Simulation summary

As4S3 (Pnma), P dopant on a S site (PS)
functional: the study of a defect (r2SCAN+rVV10, along one configuration coordinate)
remark: relaxed again to a volume 9% larger than its try's
defect's Huang-Rhys factor: 6.2
room-temperature width of the acceptor's emission band: 0.24 eV

La15Al16O48 (R32)
functional: DFT (r2SCAN)
bulk modulus: 198 GPa

HgCrO4 (Pnma)
functional: hybrid DFT (HSE06)
theoretical least direct gap: 3.29 eV

InGa2AlAs4 (I-42m)
functional: G0W0 with spin-orbit coupling
theoretical band gap: 1.44 eV

CaMg8Hg22RuSe32 (P-42m)
functional: r2SCAN+rVV10
volume: 28.1 Å³ per atom

double perovskite Cs2NaLuCl6
functional: r2SCAN+rVV10
net moment: 0.00 μB per atom

Ag3Bi4AuCr16O56 (I4)
functional: DFT (r2SCAN)
energy of formation: -1.58 eV per atom

chalcopyrite AgAlTe2
functional: HSEsol
volume: 29.8 Å³ per atom
experiment: volume 29.31 Å³/atom (diffraction)